{"formula": "monoclinic Fe1 Sb1 Te1", "sg": "P21/c", "xc": "r2SCAN", "volume [Å³ per atom]": 20.5}
{"formula": "cubic Mg1 Ru2 Zr1", "sg": "Fm-3m", "xc": "r2SCAN+rVV10", "volume [Å³ per atom]": 15.8}
{"formula": "tetragonal Au2 Pb1 Y2", "sg": "P42/mnm", "xc": "r2SCAN", "volume [Å³ per atom]": 23.9}
{"formula": "K2TeI2Cl4", "sg": "Pnnm", "xc": "r2SCAN+rVV10", "volume [Å³ per atom]": 37.4}
{"formula": "orthorhombic Cs1 Na2 Sb1", "sg": "Pmmn", "xc": "r2SCAN+rVV10", "volume [Å³ per atom]": 38.0}
{"formula": "tetragonal Ni3 Sb1", "sg": "I4/mmm", "xc": "r2SCAN", "volume [Å³ per atom]": 12.6, "expt.": "Ni3 Sb1 (Pmmn): volume = 13.02 Å³/atom (diffraction)"}
{"formula": "Na2SiO3", "sg": "Cmc21", "xc": "HSE06", "volume [Å³ per atom]": 12.9, "expt.": "volume = 12.58 Å³/atom (diffraction)"}
{"formula": "NbPdGe", "sg": "Pnma", "xc": "r2SCAN", "volume [Å³ per atom]": 15.9}